First-principles data

Crystal	Symmetry	Case	experimental value	Functional	Remark	Result
ZnBe3Te4	P-43m	-	-	r2SCAN+rVV10	-	net spin moment 0.00 Bohr magnetons per atom
InTiTe2	R-3m	-	-	r2SCAN+rVV10	-	V/N 27.5 A^3/atom
cubic Co2Ta3Si	Fd-3m, no. 227	-	-	r2SCAN	-	max. atomic moment 1.07 μ_B; J_s 0.28 T; magnitude of the spin polarization at the Fermi level 8 %; E(lowest non-FM order) − E(FM) 6 meV per magnetic atom
tetragonal Ba4As2Te	I-42d, no. 122	(301) facet	-	r2SCAN+rVV10	-	surface energy σ 0.70 J m⁻²
GaAsSe	P3m1	-	-	r2SCAN	-	bulk modulus B 21 GPa
tetragonal Ta2As	P4/nmm, no. 129	-	-	r2SCAN	-	area-weighted mean surface energy from the Wulff construction 0.47 J m⁻²; area fraction of the dominant facet family in the Wulff shape 80 %; equilibrium morphology flatness 8.53; elongation of the equilibrium crystal habit 1; ECS sphericity 0.48
monoclinic Ba2BS6	P2_1/c, no. 14	-	-	HSE06	-	theoretical direct band gap 3.24 eV; bandgap calculated with spin–orbit coupling (SOC) 3.24 eV
ThZr2	P6/mmm	(10-12) surface	-	r2SCAN+rVV10	-	surface energy σ 1.78 J m⁻²
Ga2Mo3O12	R-3	-	-	HSE06	-	theoretical direct band gap 5.22 eV
rhombohedral Al8Pd5Ni2	R-3m, no. 166	-	-	r2SCAN	-	V/N 14.1 A^3/atom
SrLa3Al4O12	Im-3m	-	-	r2SCAN	-	mass density 6.13 g/cc; E_compound − E_competing phases 21 meV per atom; cohesive energy 6.53 eV atom⁻¹; density of states at the Fermi level 0.42 per eV per atom
rhombohedral YNHCl	R-3m, no. 166	-	-	r2SCAN+D4	-	ΔE_f -1.72 eV atom⁻¹
orthorhombic Cs2UO4 (cesium uranate)	Cmmm, no. 65	-	-	r2SCAN+rVV10	-	V/N 21.1 A^3/atom
FeSi	Pnma	(011) surface	-	r2SCAN	-	surface energy σ 1.89 J m⁻²
orthorhombic Nb2MgO4	Pbcn, no. 60	-	-	PBEsol	-	bulk modulus B 167 GPa
monoclinic Ta2Ti2O9	C2/c, no. 15	-	-	HSE06	-	theoretical direct band gap 3.94 eV
tetragonal GaAgSiS4	I-4, no. 82	-	-	HSE06	-	theoretical direct band gap 3.86 eV; bandgap calculated with spin–orbit coupling (SOC) 3.42 eV
orthorhombic Sn5Al3Ir8Ta8Li3	Pmm2, no. 25	-	-	r2SCAN	-	mass density 13.01 g/cc; E_compound − E_competing phases 4 meV per atom; cohesive energy 6.32 eV atom⁻¹
triclinic Ag32Cu15Ga2O64P15	P1, no. 1	-	-	r2SCAN	-	mass density 6.04 g/cc; E_compound − E_competing phases 90 meV per atom; cohesive energy 4.27 eV atom⁻¹
orthorhombic SiC (silicon carbide)	Pbca, no. 61	-	SiC (P63mc): band gap 3.33 eV (optical)	an optimally tuned hybrid	-	theoretical energy band gap 3.87 eV
orthorhombic NiTh2La	Pnma, no. 62	-	-	r2SCAN+rVV10	-	ΔE_f -0.16 eV atom⁻¹
triclinic AlGa3In8As12	P1, no. 1	-	-	HSE06	-	ΔE_f -0.39 eV atom⁻¹
cubic RuGe	Pm-3m, no. 221	-	-	r2SCAN	-	ΔE_f -0.21 eV atom⁻¹
orthorhombic AlBe7AsTe7	Pmm2, no. 25	carriers: holes	-	HSE06	-	smallest principal hole effective mass (HSE06) 0.40 m_0; m_h* in the heaviest direction (HSE06) 0.43 m_0; assured HSE06 hole DOS effective mass 0.57 m_0; hole Fermi surface complexity factor (HSE06) 1.6; assured HSE06 complexity factor for holes 1.6; HSE06 minimum direct VB1–VB2 splitting near the VBM 0.01 eV
cubic Pt21Ru3Y8	Fm-3m, no. 225	-	-	r2SCAN	-	V/N 17.1 A^3/atom
monoclinic BeRh4Mg8B23	Pm, no. 6	(213) facet	-	r2SCAN	-	surface energy σ 1.92 J m⁻²
Na5ErMo4O16	I41/a	-	-	r2SCAN	4f moments left out	net spin moment 0.00 Bohr magnetons per atom
Mg3In2AlP3Se2S	Pmn21	-	-	HSE06	-	theoretical direct band gap 2.63 eV
orthorhombic Mo4Nb2PbS12	Pnnm, no. 58	-	-	HSE06	-	theoretical energy band gap 1.37 eV
LiSr7Ir16O48	P31m	-	-	r2SCAN	-	mass density 7.38 g/cc; E_compound − E_competing phases 31 meV per atom; cohesive energy 5.01 eV atom⁻¹
orthorhombic TaCo2N3	Cmc2_1, no. 36	-	-	r2SCAN	-	net spin moment 0.00 Bohr magnetons per atom
orthorhombic Sr4SiTeSe	I2_12_12_1, no. 24	-	-	r2SCAN	-	ΔE_f -1.39 eV atom⁻¹